First-principles data

formula  case  theory  remark  highest phonon wavenumber at q = 0 (without LO–TO splitting) [cm⁻¹]  experimental value
tetragonal zirconia  -2.4% (001) biaxial strain  CHGNet 0.3.0 (machine-learned potential)  without LO-TO splitting  610  unstrained ZrO2 (tetragonal, P42/nmc): highest zone-centre phonon = 648 cm⁻¹ (powder, Raman spectroscopy)